Task: estimate the PBE result for TbCo2Ge2 [I4/mmm].
Answer: volume 15.9 Å³ per atom
As measured, TbCo2Ge2 (I4/mmm) has a volume of 16.00 Å³/atom (diffraction).

Q: What does r2SCAN+rVV10 give for Bi3O4Cl [C2/c]?
A: The volume is 18.5 Å³ per atom.
Measurements on it find a volume of 18.66 Å³/atom (293 K, diffraction).

Task: estimate the r2SCAN result for rhombohedral Zr2Nb5Rh6 [R-3m].
Answer: volume 16.6 Å³ per atom

Task: estimate the r2SCAN+rVV10 result for sinoite (Si2ON2).
Answer: volume 11.8 Å³ per atom
As measured, Si2ON2 (Cmc21) has a volume of 11.81 Å³/atom (diffraction).

Q: What does r2SCAN give for rhombohedral NaSnSb [R3m]?
A: The volume is 31.9 Å³ per atom.

Task: estimate the r2SCAN result for tetragonal BaMnRuSb2 [P4/nmm].
Answer: volume 26.5 Å³ per atom

Task: estimate the r2SCAN result for rhombohedral Ag3NSeO3 [R3c].
Answer: volume 14.9 Å³ per atom

Q: What does r2SCAN give for monoclinic K5Na7O6 [C2]?
A: The volume is 17.1 Å³ per atom.

Task: estimate the PBE result for Ag2Ba9As2S7 [R-3m].
Answer: volume 31.8 Å³ per atom

Q: What does r2SCAN give for Sr14(O2)15 [P-1]?
A: The volume is 14.7 Å³ per atom.

Q: What does r2SCAN+U give for FeRuO4 [Cmmm]?
A: The volume is 10.5 Å³ per atom.

Task: estimate the r2SCAN result for cubic Mo6Co16Si7 [Fm-3m].
Answer: volume 11.5 Å³ per atom

Task: estimate the r2SCAN result for monoclinic InAlSe3 [Cc].
Answer: volume 27.4 Å³ per atom

Q: What does r2SCAN give for ZrRhAs [Pnma]?
A: The volume is 16.5 Å³ per atom.

Task: estimate the r2SCAN result for orthorhombic PaPtGa [Pnma].
Answer: volume 19.6 Å³ per atom

Task: estimate the r2SCAN+rVV10 result for BOF [Pc] (no spin).
Answer: volume 11.6 Å³ per atom